Calculated properties

PtS2Se2Sn, 2D form, both in-plane lattice constants changed by +3% by PBE -> electron affinity 4.73 eV
BaFe2P2 [I4/mmm], under 2.5 GPa pressure by PBEsol -> volume 17.0 Å³/atom; vs experimental value: BaFe2P2 (I4/mmm) at ambient pressure: volume = 18.35 Å³/atom (diffraction)
MnNa2O4V [C2/m] by PBE+U -> net magnetic moment 0.75 μB/atom
tungsten disulfide, 2D form by HSE06 -> theoretical band gap 2.42 eV
aluminum arsenate [I-4], uniaxial ε_[001] = -3%, ε_⊥ = 0 by HSE06@PBE -> theoretical smallest direct gap 6.474 eV
hexagonal lanthanum chloride, (0001)-plane biaxial strain: -0.8% by PBEsol -> lattice constant a 7.368 Å, lattice constant c 4.341 Å, density 3.992 g/cm³, mean distance to the nearest neighbour 2.911 Å, shortest distance from Cl to its first shell of neighbours 2.911 Å, longest distance from Cl to its first shell of neighbours 2.920 Å; vs experimental value: unstrained LaCl3 (P63/m): a = 7.483, c = 4.375 Å, density = 3.86 g/cm³ (single crystal)
Cs2PbZnBr6 [Pmm2] by LDA -> longest distance from Cs to its first shell of neighbours 4.152 Å
Au6Cs4S5 [P31m] by PBEsol -> hole mass (harmonic mean over directions) 2.668 m_e
MnRu2CoGe2 [P3m1], on the lattice of MnFe2CoGe2 by PBEsol -> density of states within about 0.2 eV of the Fermi level 0.417 states/eV per atom, spin polarisation near the Fermi level 78.49 %, largest spin moment on one atom 2.859 μB
AlInN3Y [P-3m1], P-3m1 configuration, 33% heteroatomic pairs by PBE+rVV10L (remark: doubtful: it includes the strain energy of another functional's geometry) -> energy relative to the P3m1 order 2.516 meV/atom
CdO3Zn2 [P3m1] by LDA (remark: doubtful: the gap is so narrow that the bands may be crossed or inverted) -> theoretical smallest direct gap 0.019 eV
AsGa2Sb [Pmm2], (001)-plane biaxial strain: +1% by PBE -> longest distance from Ga to its first shell of neighbours 2.706 Å, strain normal to the (001) plane -0.876 %